{"formula": "Sn2MgCaSr2", "sg": "P2_1/m", "xc": "HSE", "calculated E_gap [eV]": 0.13}
{"formula": "Na2Tl4C3O9", "sg": "Cm", "xc": "r²SCAN", "calculated E_gap [eV]": 3.28}
{"formula": "GaAuMg", "sg": "P-62m", "experiment": "volume 17.62 Å³/atom (296 K, diffraction)", "xc": "GGA-PBE", "average volume per atom [Å³/atom]": 18.4}
{"formula": "(112)-oriented Au2YSi2 surface", "sg": "I4/mmm", "xc": "r²SCAN", "work function φ [eV]": 4.54}
{"formula": "γ-MnO2H", "sg": "P2_1/c", "xc": "r2SCAN+U", "magnetic moment [μ_B/atom]": 0.00}
{"formula": "Mn2FeGeO8H", "sg": "Pm", "xc": "r²SCAN", "FM stabilisation energy against the most favourable competing order [meV per magnetic atom]": -58}
{"formula": "AlThTaO6", "sg": "Cm", "xc": "r²SCAN", "magnetic moment [μ_B/atom]": 0.00}
{"formula": "Zn2PtZr", "sg": "Fm-3m", "xc": "r²SCAN", "average volume per atom [Å³/atom]": 15.6}
{"formula": "Co5LiO6", "sg": "C2/m", "xc": "r2SCAN+U", "average volume per atom [Å³/atom]": 9.4}
{"formula": "Sc2Cs3Cl9", "sg": "R3m", "experiment": "Sc2Cs3Cl9 (R-3c): volume 30.19 Å³/atom (diffraction)", "xc": "r2SCAN+rVV10", "average volume per atom [Å³/atom]": 29.5}
{"formula": "ordered CaGe0.5Si0.5N2", "sg": "C2", "xc": "HSE", "E_f [eV atom⁻¹]": -0.79}
{"formula": "LiB", "sg": "P6/mmm", "xc": "r²SCAN", "volumetric mass density [g cm⁻³]": 1.18, "E_coh [eV atom⁻¹]": 4.07, "electronic density of states at the Fermi level N(E_F) [per eV per atom]": 0.19}
{"formula": "GaGe2Br4Cl3", "sg": "P-1", "xc": "r2SCAN+D4", "average volume per atom [Å³/atom]": 30.7}
{"formula": "ilmenite-type MnNiO3", "sg": "R-3", "case": "transition: Curie", "xc": "PBE+U linear response", "Weiss constant θ from linear-response J_ij [K]": -75, "linear-response magnon bandwidth W [meV]": 72, "linear-response spin-wave stiffness constant [meV Å²]": 435}
{"formula": "WOF4", "sg": "P-1", "xc": "r2SCAN+D4", "calculated E_g^dir [eV]": 4.76}
{"formula": "Zn2Ba", "sg": "P6/mmm", "xc": "r²SCAN", "volumetric mass density [g cm⁻³]": 5.26, "E_coh [eV atom⁻¹]": 1.86, "electronic density of states at the Fermi level N(E_F) [per eV per atom]": 0.69}